| Crystal | Space group | Theory | Remark | Computed Eg [eV] | measured |
|---|---|---|---|---|---|
| Ag16CdIn15Se16S15At | P1 | HSEsol | - | 1.12 | - |
| 27H-SiC | - | DD-r2SCANH | - | 2.34 | SiC (3C): band gap 2.3 eV (indirect; same value listed for 0 K and room temperature) |
| Be2SiC2 | P-4m2, #115 | r2SCAN meta-GGA | - | 0.73 | - |
| BaThAlP3 | Cmcm, #63 | HSE06 hybrid DFT | - | 1.05 | - |
| Mg12Cd5GaSe6S12 | Cm, #8 | HSEsol | - | 1.12 | - |
| La3SnO2 | I4/mmm, #139 | r2SCAN+rVV10 | - | 0.00 | - |
| RbKCuVSe4 | C2 | HSE06 hybrid DFT | - | 1.68 | - |
| Na13Ta3W2Se20 | Cc | HSE06 hybrid DFT | - | 1.78 | - |
| ScHfOs2 | Fm-3m | r2SCAN meta-GGA | - | 0.00 | - |
| Na12(CN2)5 | C2/m, #12 | HSE06 hybrid DFT | - | 0.00 | - |
| ScInAl2O6 | Pna2_1, #33 | r2SCAN meta-GGA | - | 4.25 | - |
| SiSF2 | Amm2, #38 | evGW0 | - | 7.79 | - |
| Co12Zn3InN3 | Amm2 | r2SCAN meta-GGA | - | 0.00 | - |
| Mg6TiO8 | C2/m | HSE06 hybrid DFT | - | 4.63 | - |
| CaTbAlTe4 | Pnma | r2SCAN+rVV10 | 4f levels left out | 1.73 | - |
| Zr2N2Po | P21/m | HSE06 hybrid DFT | - | 1.08 | - |
| GeP2N4 | Pna2_1, #33 | HSE06 hybrid DFT | - | 4.11 | - |
| ordered ZnSe0.75S0.25 | P-43m, #215 | HSE06 hybrid DFT | - | 2.50 | - |
| LiCl·H2O | Pmma, #51 | r2SCAN+rVV10 | - | 6.09 | - |
| GaCr8Te16 | P-4m2, #115 | r2SCAN+rVV10 | - | 0.00 | - |
| RbCu9ZnMnSb4S13 | C2, #5 | HSE06 hybrid DFT | - | 1.89 | - |
| Ba2BiSbO6 | C2/m, #12 | HSE06 hybrid DFT | - | 2.79 | - |
| Zr2Cu3 | I4/mmm, #139 | r2SCAN meta-GGA | - | 0.00 | - |
| Yb4Mg2Sb2S3 | P-3m1, #164 | HSE06 hybrid DFT | - | 0.66 | - |
| Gd2Cr3O12 | Fddd, #70 | HSE06 hybrid DFT | - | 3.40 | - |
| Si | P41212 | r2SCAN+rVV10 | - | 1.37 | Si (phase not stated): band gap 1.12 eV (near room temperature) |
| Ba3CaMgSi2N6 | Fdd2, #43 | HSE06 hybrid DFT | - | 2.89 | - |
| RbKNaTlF6 | P2_1, #4 | HSEsol | - | 5.71 | - |
| K2MgSn | P21/m | HSE06 hybrid DFT | - | 0.29 | - |
| Sr2ZnTeO6 | P21/c | HSE06 hybrid DFT | - | 3.50 | Sr2ZnTeO6 (C2/m): band gap 4.14 eV (powder, 298 K, diffuse reflectance) |
| LuHf2ZrN5 | Cmc2_1, #36 | DD-r2SCANH with spin-orbit coupling | - | 1.21 | - |
| ordered AlGe0.75Si0.25Te | R-3m, #166 | r2SCAN+rVV10 | - | 0.87 | - |